Experimentally, Cs2SnGeI6 (alloy, R3m) has a band gap of 1.5 eV (film, optical absorption). Within HSE06@PBE, tetragonal Cs₂SnGeI₆ [P4/m, no. 83] is found to have a calculated E_gap of 0.99 eV. Within revTPSS, Ti2TaAl3 [Pmmm] (+2% biaxial strain in the (100) plane) is found to have a calculated E_gap of 0.00 eV. Sc2PCl [Fmmm] (at 3 GPa) was studied in LDA, where its calculated E_gap equals 0.00 eV. monoclinic ordered WSe₁.₇₅Te₀.₂₅ [Cm, no. 8] (uniaxial ε_[010] = +1.6%, ε_⊥ = 0) was studied in GFN1-xTB (tight binding), where its calculated E_gap equals 1.06 eV. In experiments on WS2 (2H, P63/mmc) at ambient pressure, the band gap is 1.4 eV (bulk, indirect). Within PBE, hexagonal WS₂ [P6₃/mmc, no. 194] (pressurized to 1 GPa) is found to have a calculated E_gap of 0.80 eV. Within PBE+D3(BJ), tetragonal Cs₂NaAuCl₆ [I4/mmm, no. 139] ((110) in-plane biaxial strain of +2.4%, no out-of-plane cell relaxation) is found to have a calculated E_gap of 0.93 eV. As measured, Al7As4Sb3 (alloy, F-43m) has a band gap of 1.64 eV (film, photocurrent spectrum). Within HSE06, rhombohedral Al₇As₄Sb₃ [R3m, no. 160] is found to have a calculated E_gap of 1.25 eV. rhombohedral FeBr₃ [R3̄, no. 148] (ε_biax = -1.2% in the (0001) plane) was studied in rVV10, where its calculated E_gap equals 0.38 eV.